DFT results

We ran rigid-ion Morse (force field) on 2H delafossite copper aluminum oxide (remark: without LO-TO splitting) and found that its highest optical phonon frequency at Γ is 979 cm^-1. When CuAlO2 (delafossite, R-3m) is measured, the highest zone-centre phonon is 767 cm⁻¹ (powder, Raman spectroscopy). When monocalcium aluminate (CaAl2O4) (#11) is calculated with LDA (remark: doubtful: it includes the strain energy of another functional's geometry), the formation enthalpy is -3.50 eV atom⁻¹. When CaAl2O4 (amorphous) is measured, the formation enthalpy is -550 kcal/mol, or -3.41 eV/atom.